First-principles data

At the MS2 level, monoclinic ScLaO$_3$ (P2$_1$/m, #11) shows a computed widest gap near the Fermi level of 4.056 eV and a computed gap between filled and empty levels of 4.056 eV. As measured, ScLaO3 (Pnma) has a band gap of 6.0 eV (onset of optical conductivity).
At the HSE06 level, a neutral Ti vacancy in TiCuAl6 (Cmmm) (32-atom cell) shows a density of states within about 0.4 eV of the Fermi level of 0.308 states/eV per atom.